Simulation summary

MgCl2 [No. 122]
functional: DFT (r2SCAN)
calculated bandgap energy: 6.04 eV
experimental value: MgCl2 (R-3m): band gap = 9.2 eV

BaPbHf2O6 [No. 123], (001) plane strained biaxially by -2.4%
functional: DFT (PBE)
total energy per atom referenced to zero strain: 19.86 meV/atom
average of the two in-plane principal stresses (tension taken as positive): -9.539 GPa

delafossite-type CuTaN2, (10-10) plane strained biaxially by +1.6%
functional: DFT (r2SCAN)
lattice parameter a: 3.134 Å
lattice parameter c: 17.71 Å
density: 8.900 g cm⁻³
avg. NN distance r_NN: 1.936 Å
shortest Ta–X distance (X in the first shell): 2.099 Å
maximum first-shell bond length around tantalum: 2.119 Å
experimental value: unstrained CuTaN2 (R-3m): a = 3.136, c = 17.438 Å (powder)

CsTaSe3 [No. 186]
functional: r2SCAN+rVV10
remark: doubtful: it includes the strain energy of another functional's geometry
formation energy per atom: -1.17 eV/atom